Computed values

compound & space group & system & functional & result & measured \\
\hline
CaCdAsCl & P-6m2 & - & PBEsol & unit-cell edge length a 4.641 Å; unit-cell parameter c 5.986 Å; D_calc 3.909 g/cc; mean nearest-neighbour (NN) spacing 2.679 Å & - \\
MgFe3Se4 & P-4m2 & without spin polarization & rev-vdW-DF2 & unit-cell edge length a 3.768 Å; unit-cell parameter c 10.91 Å; D_calc 5.445 g/cc; mean nearest-neighbour (NN) spacing 2.386 Å & - \\
Na6FeO4 & P6_3mc & - & PBE+U & unit-cell edge length a 7.996 Å; unit-cell parameter c 5.875 Å & - \\
EuZnSi & Immm & (100) plane strained biaxially by +1.6% & PBEsol & unit-cell edge length a 4.147 Å; lattice parameter b 7.403 Å; unit-cell parameter c 8.232 Å; D_calc 6.450 g/cc; mean nearest-neighbour (NN) spacing 2.660 Å; shortest Eu nearest-neighbour distance 3.168 Å & - \\
TiCrMo2N4 & P3m1 & at a pressure of 2.5 GPa & PBEsol & unit-cell edge length a 2.795 Å; unit-cell parameter c 10.85 Å; D_calc 7.866 g/cc; mean nearest-neighbour (NN) spacing 2.090 Å & - \\
Sr2TiNbO6 & P4/mmm & +1.6% uniaxial strain along [001] & PBEsol & unit-cell edge length a 3.947 Å; unit-cell parameter c 8.046 Å; D_calc 5.458 g/cc; mean nearest-neighbour (NN) spacing 2.128 Å; shortest O nearest-neighbour distance 1.974 Å; maximum first-shell bond length around oxygen 2.023 Å & - \\
ZrTa2N3 & C2/m & - & PBE & unit-cell edge length a 13.79 Å; lattice parameter b 3.168 Å; unit-cell parameter c 6.316 Å; D_calc 12.24 g/cc; mean nearest-neighbour (NN) spacing 2.202 Å; angle between the a and c axes of the conventional cell 103.2 deg & - \\
PtNi2 & P-3m1 & - & PBEsol & unit-cell edge length a 2.625 Å; unit-cell parameter c 6.170 Å; D_calc 14.09 g/cc; mean nearest-neighbour (NN) spacing 2.486 Å & - \\
ScInO3 & R3c & +2% biaxial strain in the (0001) plane & PBEsol & unit-cell edge length a 5.509 Å; unit-cell parameter c 14.12 Å; D_calc 5.577 g/cc; mean nearest-neighbour (NN) spacing 2.093 Å; shortest O nearest-neighbour distance 2.079 Å; maximum first-shell bond length around oxygen 2.287 Å & - \\
ZrSiS & P4/nmm & -1.2% biaxial strain in the (001) plane & PBEsol & unit-cell edge length a 3.481 Å; unit-cell parameter c 8.062 Å; D_calc 5.147 g/cc; mean nearest-neighbour (NN) spacing 2.564 Å; shortest Si nearest-neighbour distance 2.461 Å; maximum first-shell bond length around silicon 2.788 Å & unstrained ZrSiS (PbFCl type, P4/nmm): a = 3.55, c = 8.07 Å (X-ray diffraction); unstrained ZrSiS (tetragonal, P4/nmm): density = 4.96 g/cm³ (calculated from X-ray cell) \\
BN & F-43m & - & PBE & unit-cell edge length a 3.625 Å; D_calc 3.461 g/cc; mean nearest-neighbour (NN) spacing 1.570 Å; shortest B nearest-neighbour distance 1.570 Å; maximum first-shell bond length around boron 1.570 Å & a = 3.615 Å (cubic (fcc)), density = 3.4863 g/cm³ (cubic, zinc blende, X-ray diffraction) \\
LaY3O6 & R3 & (0001) plane strained biaxially by -1.2% & PBEsol & unit-cell edge length a 5.788 Å; unit-cell parameter c 15.23 Å; D_calc 5.657 g/cc; mean nearest-neighbour (NN) spacing 2.223 Å; shortest Y nearest-neighbour distance 2.202 Å; maximum first-shell bond length around yttrium 2.327 Å & - \\
SnSSe & Cm & - & PBE+D3(BJ) & unit-cell edge length a 24.50 Å; lattice parameter b 3.757 Å; unit-cell parameter c 6.500 Å; D_calc 5.291 g/cc; mean nearest-neighbour (NN) spacing 2.642 Å & - \\
Cd2STe & P-4m2 & - & PBEsol & unit-cell edge length a 4.353 Å; unit-cell parameter c 6.116 Å; D_calc 5.510 g/cc; mean nearest-neighbour (NN) spacing 2.612 Å & - \\
Ru3AuAlB7 & Pm & - & PBEsol & unit-cell edge length a 4.030 Å; lattice parameter b 2.914 Å; unit-cell parameter c 10.34 Å; D_calc 8.264 g/cc; mean nearest-neighbour (NN) spacing 1.989 Å; angle between the a and c axes of the conventional cell 93.87 deg & - \\
Na2Au2TeSe & P4mm & at a pressure of 1.5 GPa & PBEsol & unit-cell edge length a 4.281 Å; unit-cell parameter c 7.186 Å; D_calc 8.150 g/cc; mean nearest-neighbour (NN) spacing 2.872 Å; shortest Te nearest-neighbour distance 2.845 Å; maximum first-shell bond length around tellurium 3.081 Å & - \\
Cd3Zn2S3Se2 & R3m & -3% [1-100] uniaxial strain & PBEsol & unit-cell edge length a 3.989 Å; unit-cell parameter c 50.23 Å; D_calc 5.086 g/cc; mean nearest-neighbour (NN) spacing 2.416 Å; shortest Se nearest-neighbour distance 2.448 Å; maximum first-shell bond length around selenium 2.625 Å & - \\
Ti2MoPtSi4 & Pm & - & PBEsol & unit-cell edge length a 4.793 Å; lattice parameter b 3.630 Å; unit-cell parameter c 6.805 Å; D_calc 7.082 g/cc; mean nearest-neighbour (NN) spacing 2.469 Å; angle between the a and c axes of the conventional cell 98.74 deg & - \\
Ga4Al4P3As5 & Pm & +0.8% uniaxial strain along [010] & PBEsol & unit-cell edge length a 6.804 Å; lattice parameter b 3.972 Å; unit-cell parameter c 12.95 Å; D_calc 4.054 g/cc; mean nearest-neighbour (NN) spacing 2.399 Å; shortest P nearest-neighbour distance 2.364 Å & - \\
Al3P2As & Imm2 & - & PBEsol & unit-cell edge length a 3.919 Å; lattice parameter b 11.75 Å; unit-cell parameter c 5.536 Å; D_calc 2.837 g/cc; mean nearest-neighbour (NN) spacing 2.382 Å; shortest As nearest-neighbour distance 2.440 Å & - \\
Eu3Ir4Sn4 & I-43m & - & PBE+U & unit-cell edge length a 8.145 Å & - \\
MgZnTi2O6 & R3 & (0001) plane strained biaxially by +0.5% & PBE & unit-cell edge length a 5.135 Å; unit-cell parameter c 14.01 Å; D_calc 4.383 g/cc; mean nearest-neighbour (NN) spacing 1.921 Å; shortest Zn nearest-neighbour distance 2.049 Å; maximum first-shell bond length around zinc 2.273 Å & - \\
TiRuP & P-62m & at a pressure of 2 GPa & PBEsol & unit-cell edge length a 6.182 Å; unit-cell parameter c 3.619 Å; D_calc 7.483 g/cc; mean nearest-neighbour (NN) spacing 2.433 Å & TiRuP (P-62m) at ambient pressure: a = 6.303, c = 3.567 Å \\
KScSn2O6 & Amm2 & - & PBEsol & unit-cell edge length a 8.066 Å; lattice parameter b 5.643 Å; unit-cell parameter c 5.862 Å; D_calc 5.197 g/cc; mean nearest-neighbour (NN) spacing 2.093 Å & - \\
rhombohedral Bi & - & - & PBEsol & unit-cell edge length a 4.530 Å; unit-cell parameter c 11.63 Å; D_calc 10.07 g/cc; mean nearest-neighbour (NN) spacing 3.082 Å & a = 4.546, c = 11.862 Å (rhombohedral, 298 K), density = 9.8 g/cm³ (native bismuth) \\
Zr3Si3N8 & P-6 & - & PBE & unit-cell edge length a 8.399 Å; unit-cell parameter c 3.173 Å; D_calc 4.026 g/cc; mean nearest-neighbour (NN) spacing 1.845 Å & - \\
Mg4ZnO5 & I4/m & +2% biaxial strain in the (001) plane & PBEsol & unit-cell edge length a 6.812 Å; unit-cell parameter c 4.163 Å; D_calc 4.171 g/cc; mean nearest-neighbour (NN) spacing 2.082 Å; shortest Zn nearest-neighbour distance 2.081 Å; maximum first-shell bond length around zinc 2.189 Å & - \\
GeC & P6_3/mmc & - & rev-vdW-DF2 & unit-cell edge length a 3.233 Å; unit-cell parameter c 7.185 Å; D_calc 4.321 g/cc; mean nearest-neighbour (NN) spacing 1.867 Å & - \\
Hf2CN & R-3m & - & r2SCAN & unit-cell edge length a 3.234 Å; unit-cell parameter c 15.86 Å; D_calc 13.28 g/cc; mean nearest-neighbour (NN) spacing 2.282 Å; shortest C nearest-neighbour distance 2.275 Å; maximum first-shell bond length around carbon 2.275 Å & - \\
BaSrMn2O6 & P-6m2 & FM spin arrangement & r2SCAN & unit-cell edge length a 5.588 Å; unit-cell parameter c 4.860 Å; D_calc 5.443 g/cc; mean nearest-neighbour (NN) spacing 2.081 Å & - \\
FePt2Ni4 & R-3m & - & PBE & unit-cell edge length a 2.653 Å; unit-cell parameter c 43.94 Å; D_calc 12.66 g/cc; mean nearest-neighbour (NN) spacing 2.550 Å; shortest Pt nearest-neighbour distance 2.653 Å; maximum first-shell bond length around platinum 2.690 Å & - \\
WTiSe2Te2 & P3m1 & - & rev-vdW-DF2 & unit-cell edge length a 3.492 Å; unit-cell parameter c 13.43 Å; D_calc 7.550 g/cc; mean nearest-neighbour (NN) spacing 2.624 Å & - \\